Co₃B (I4/mcm)
functional: r2SCAN
maximum atomic magnetic moment μ_max: 1.78 Bohr magnetons
J_s: 1.38 T
Fermi-level spin polarization magnitude: 49 %
energy gain of the FM state over the most stable alternative spin configuration: 141 meV per magnetic atom
experiment: Co3B (Fe3C type, Pnma): saturation moment per atom 0.833 μB; Co3B (Pnma): ordered moment 1.116 μB (for Co, saturation magnetization)

GdGe₃₉SbTe₈Se₃₁ (P1)
functional: r2SCAN
remark: the magnetic order is undecided
maximum atomic magnetic moment μ_max: 7.00 Bohr magnetons
J_s: 0.04 T
energy gain of the FM state over the most stable alternative spin configuration: 0.0 meV per magnetic atom

Cu2Cd5GaS8 (P-42m)
functional: r2SCAN
remark: the magnetic order is undecided
maximum atomic magnetic moment μ_max: 0.28 Bohr magnetons
J_s: 0.03 T
Fermi-level spin polarization magnitude: 72 %
energy gain of the FM state over the most stable alternative spin configuration: 1 meV per magnetic atom

ruthenarsenite (RuAs)
functional: HSE06
remark: the magnetic order is undecided
maximum atomic magnetic moment μ_max: 0.35 Bohr magnetons
J_s: 0.00 T
energy gain of the FM state over the most stable alternative spin configuration: -28 meV per magnetic atom

TiPd4Zn3 (Im-3m)
functional: r2SCAN
remark: the magnetic order is undecided
maximum atomic magnetic moment μ_max: 0.81 Bohr magnetons
J_s: 0.10 T
Fermi-level spin polarization magnitude: 48 %
energy gain of the FM state over the most stable alternative spin configuration: 3 meV per magnetic atom

Cs5Ge3 (C2)
functional: r2SCAN
remark: the magnetic order is undecided
maximum atomic magnetic moment μ_max: 0.03 Bohr magnetons
J_s: 0.00 T

CaNi2Ga2 (I4/mmm)
functional: r2SCAN
remark: the magnetic order is undecided
maximum atomic magnetic moment μ_max: 0.22 Bohr magnetons
J_s: 0.00 T
Fermi-level spin polarization magnitude: 0.00 %
energy gain of the FM state over the most stable alternative spin configuration: -1 meV per magnetic atom

Sn₂Pd₄K₂Cs (Fmm2)
functional: r2SCAN+rVV10
remark: the magnetic order is undecided
maximum atomic magnetic moment μ_max: 0.06 Bohr magnetons
J_s: 0.02 T
Fermi-level spin polarization magnitude: 5 %

GaCo (P2₁3)
functional: PBEsol
remark: the magnetic order is undecided
maximum atomic magnetic moment μ_max: 0.38 Bohr magnetons
J_s: 0.17 T
Fermi-level spin polarization magnitude: 19 %
energy gain of the FM state over the most stable alternative spin configuration: 0.0 meV per magnetic atom

KCa₆O₈ (P2₁/c)
functional: r2SCAN+U
remark: the magnetic order is undecided
maximum atomic magnetic moment μ_max: 0.32 Bohr magnetons
J_s: 0.05 T
Fermi-level spin polarization magnitude: 70 %
energy gain of the FM state over the most stable alternative spin configuration: 0.0 meV per magnetic atom

ZrEu₄N₄ (C2/c)
functional: r2SCAN
maximum atomic magnetic moment μ_max: 6.62 Bohr magnetons
J_s: 2.09 T
Fermi-level spin polarization magnitude: 95 %
energy gain of the FM state over the most stable alternative spin configuration: 24 meV per magnetic atom

Mn₂As₂O₇ (C2/c)
functional: r2SCAN
maximum atomic magnetic moment μ_max: 4.17 Bohr magnetons
J_s: 0.00 T
energy gain of the FM state over the most stable alternative spin configuration: -12 meV per magnetic atom